{"compound": "EuTa2S6", "space_group": "No. 139", "method": "r2SCAN meta-GGA", "volume [Å³ per atom]": 26.6}
{"compound": "SrNiO2", "space_group": "No. 59", "experiment": "SrNiO2 (Cmcm): volume 14.34 Å³/atom (diffraction)", "method": "r²SCAN+U", "volume [Å³ per atom]": 13.2}
{"compound": "CaBe4CN2", "space_group": "No. 38", "method": "r2SCAN meta-GGA", "volume [Å³ per atom]": 8.4}
{"compound": "iron monotelluride", "space_group": "No. 67", "experiment": "FeTe (P63/mmc): volume 17.67 Å³/atom (diffraction)", "method": "r²SCAN+rVV10", "volume [Å³ per atom]": 25.1}
{"compound": "La2TiWS6", "space_group": "No. 1", "method": "r²SCAN+rVV10", "volume [Å³ per atom]": 20.9}
{"compound": "Ga5RuO4", "space_group": "No. 2", "method": "r2SCAN meta-GGA", "volume [Å³ per atom]": 11.5}
{"compound": "CaCu4O3", "space_group": "No. 46", "method": "r2SCAN meta-GGA", "volume [Å³ per atom]": 12.6}
{"compound": "Zn3HfO5", "space_group": "No. 14", "method": "r2SCAN meta-GGA", "volume [Å³ per atom]": 11.6}
{"compound": "Mn3InF9", "space_group": "Cm", "method": "r²SCAN+U", "volume [Å³ per atom]": 17.0}
{"compound": "AgRuS3", "space_group": "Pnma", "method": "r²SCAN+rVV10", "volume [Å³ per atom]": 17.0}
{"compound": "CaSc2Si2", "space_group": "No. 64", "method": "r2SCAN meta-GGA", "volume [Å³ per atom]": 21.7}
{"compound": "GaGe3N5", "space_group": "No. 6", "system": "NSP calculation", "method": "r2SCAN meta-GGA", "volume [Å³ per atom]": 12.1}
{"compound": "Y2GeTe4", "space_group": "No. 62", "method": "r²SCAN+rVV10", "volume [Å³ per atom]": 31.9}
{"compound": "Cs2BaTiS5", "space_group": "P21", "method": "rev-vdW-DF2", "volume [Å³ per atom]": 28.4}
{"compound": "SeI2O6", "space_group": "C2/c", "method": "r²SCAN+rVV10", "volume [Å³ per atom]": 16.7}
{"compound": "Y2SnSe4", "space_group": "No. 166", "method": "r²SCAN+rVV10", "volume [Å³ per atom]": 28.2}
{"compound": "Hf7Co6Cu2Sb8", "space_group": "No. 44", "method": "r2SCAN meta-GGA", "volume [Å³ per atom]": 19.1}
{"compound": "BaYCuO3", "space_group": "No. 11", "method": "r2SCAN meta-GGA", "volume [Å³ per atom]": 16.6}
{"compound": "Mg2Ti(CN2)N2", "space_group": "Pm", "system": "no spin", "method": "r²SCAN+rVV10", "volume [Å³ per atom]": 10.1}
{"compound": "TiTaF7", "space_group": "No. 74", "method": "r²SCAN+U+rVV10", "volume [Å³ per atom]": 16.0}
{"compound": "Cu5MgO8", "space_group": "No. 119", "method": "r²SCAN+U", "volume [Å³ per atom]": 10.1}
{"compound": "In8P6S3", "space_group": "No. 44", "method": "r²SCAN+rVV10", "volume [Å³ per atom]": 26.1}
{"compound": "SrSc2O2", "space_group": "No. 123", "method": "r2SCAN meta-GGA", "volume [Å³ per atom]": 22.2}
{"compound": "Co2Sn2Ge", "space_group": "No. 191", "method": "r2SCAN meta-GGA", "volume [Å³ per atom]": 18.9}